Calculations on tetragonal Y4Ag3Zn (P4/mmm, No. 123) ((001) plane strained biaxially by +2%, remaining dimensions unchanged) with LDA yield a calculated bandgap of 0.00 eV. With SCAN, we obtain for tetragonal PbHgS2 (I-42d, No. 122) (remark: doubtful) an orientationally averaged effective hole mass (harmonic average) of 3.468 m₀. Calculations on orthorhombic MnMoAs2 (Pmn21, No. 31) (+−+− spin arrangement) with LDA yield a maximum atom-resolved spin moment of 1.854 Bohr magnetons and an E − E(FM start) of 126.9 meV per Mn atom. Calculations on Ag8Cu (C2/m) with MS-B86bl (remark: doubtful: it includes the strain energy of another functional's geometry) yield a formation enthalpy of 0.04 eV per atom. Calculations on orthorhombic Na2SnS2Te (Imm2, No. 44) (at the lattice parameters of Ag2SnS2Te) with PBEsol0 yield a calculated min. direct gap of 3.256 eV. With r2SCAN, we obtain for trigonal CdMg5SSe5 (P3m1, No. 156) a calculated bandgap of 2.75 eV. Calculations on monoclinic RbBi2NbSe6 (C2/m, No. 12) with SevenNet-l3i5 (machine-learned potential) yield a V/N of 32.3 A^3/atom. Calculations on tetragonal TaSbRh6 (P4/mmm, No. 123) (-3.6% uniaxial strain parallel to [110]) with r²SCAN+D3(BJ)-ATM+SOC yield a D(E) averaged from about 0.2 eV below to about 0.2 eV above E_F of 0.585 states/eV per atom. Calculations on hexagonal Nb2RuAg3 (P63/mmc, No. 194) with PET-OMat-S (machine-learned potential) yield a G_H of 40.36 GPa, a Young's modulus E in the Hill approximation of 110.8 GPa, a C11 of 229.1 GPa, a C12 of 166.1 GPa, a C13 of 85.67 GPa and a C33 of 195.6 GPa. Calculations on hexagonal ScAgGa (P-62m, No. 189) with PET-OMat-S (machine-learned potential) (remark: without LO-TO splitting) yield a maximum zone-center phonon frequency (no LO-TO splitting) of 206 cm-1. Calculations on Ga5N4P (I-4m2) (+0.5% biaxial strain in the (001) plane) with r2SCAN yield a D(E) averaged from about 0.2 eV below to about 0.2 eV above E_F of 0.033 states/eV per atom, a strain energy per atom of 0.409 meV atom⁻¹ and a ⟨σ_∥⟩ (tension positive) of 1.096 GPa. Calculations on monoclinic In6AlAsP2Sb4 (Cm, No. 8) with SOGGA yield a calculated bandgap of 0.00 eV. With r2SCAN, we obtain for Au2AgZn (P4/mmm) a formation enthalpy of -0.16 eV per atom. With PBEsol, we obtain for KLaZrSnO6 (I-4) (+2% biaxial strain in the (110) plane) a V/N of 13.8 A^3/atom. With PBEsol, we obtain for tetragonal ordered MnAl0.5In0.5 (P4/mmm, No. 123) a D(E) averaged from about 0.2 eV below to about 0.2 eV above E_F of 0.893 states/eV per atom, a ⟨v_F⟩ of 2.994 10⁵ m/s, a spin polarization P close to the Fermi level of -41.99 %, a maximum atom-resolved spin moment of 2.553 Bohr magnetons and an orbital moment m_orb of the most strongly magnetic element of 0.047 Bohr magnetons. With PBEsol, we obtain for 27H-SiC (+0.5% (0001) biaxial strain) a V/N of 10.4 A^3/atom. Measurements on unstrained SiC (51-layer polytype, R3m) find a volume of 10.34 Å³/atom (diffraction). With PBEsol, we obtain for LiGaCl4 (I-4) a G_H of 2.89 GPa, a Young's modulus E in the Hill approximation of 7.35 GPa, a C11 of 7.78 GPa, a C12 of 2.15 GPa and a C13 of 6.29 GPa. Calculations on MoPt4Ni3 (I4/mmm) (at 6 GPa) with PBEsol yield a calculated bandgap of 0.00 eV. Calculations on tetragonal Pb5Bi2O2 (P4/mmm, No. 123) with r2SCAN yield a formation enthalpy of -0.43 eV per atom. Calculations on Sr3Al2O6 (I4/mmm) (+2.4% biaxial strain in the (100) plane, other dimensions held) with r2SCAN yield an average electron effective mass of 0.56 m₀. With PBEsol+D3(BJ), we obtain for Mg3Cu4Sn (I4/mmm) a D(E) averaged from about 0.2 eV below to about 0.2 eV above E_F of 0.258 states/eV per atom. With Stillinger-Weber (force field), we obtain for rhombohedral ordered Cd0.2Hg0.4Zn0.4S (R3m, No. 160) a C44 of 26.48 GPa, a ν_H of 0.328, a polycrystalline longitudinal sound velocity of 4.575 km s⁻¹, a v_t (polycrystal) of 2.315 km s⁻¹ and a Debye temperature (elastic) of 272.5 K. Calculations on tetragonal MnCu4ZnAlGa (P4/mmm, No. 123) (at the lattice parameters of MnCu4ZnInGa) with LDA yield a magnetic moment of 0.40 μB/atom. Calculations on orthorhombic Mg2CuScS4 (Pmm2, No. 25) with HSE06 yield an energy difference ΔE with respect to the I-42m ordered configuration of 50.82 meV atom⁻¹. Calculations on Mg2Pd (Fm-3m) with r2SCAN yield a calculated bandgap of 0.00 eV. Calculations on Cd5Zn3S7Te (Cm) with PET-OMat-S (machine-learned potential) yield a minimum optical phonon frequency ω_min at the Γ point (imaginary modes negative) of 37.57 cm-1. With HSE06, we obtain for kesterite Cu2ZnSiS4 (at the lattice parameters of Cu2ZnGeS4) a mean nearest-neighbour (NN) spacing of 2.234 angstrom and an average nearest-neighbor distance at the 4-coordinate Si site of 2.157 angstrom. Calculations on tetragonal Ca2Zn5Al2 (P4/mmm, No. 123) with optPBE-vdW yield a minimum optical phonon frequency ω_min at the Γ point (imaginary modes negative) of -46.39 cm-1. Calculations on CsCl-type PdAl (-1% uniaxial strain parallel to [111]) with HSE06 yield a D(E) averaged from about 0.2 eV below to about 0.2 eV above E_F of 0.257 states/eV per atom, a ⟨v_F⟩ of 12.73 10⁵ m/s, a strain energy per atom of 0.826 meV atom⁻¹ and a uniaxial stress (+ tensile, − compressive) of -1.805 GPa. With TM, we obtain for Hf3Ta5N8 (Amm2) a V/N of 10.9 A^3/atom. With SevenNet-l3i5 (machine-learned potential), we obtain for orthorhombic Ag2AsOF5 (Imm2, No. 44) (+2% (001) biaxial strain) a strain energy per atom of 2.845 meV atom⁻¹ and a ⟨σ_∥⟩ (tension positive) of 1.214 GPa. With mBEEF, we obtain for trigonal CaAg2C2O6 (P-3, No. 147) (remark: doubtful) an orientationally averaged effective hole mass (harmonic average) of 2.407 m₀.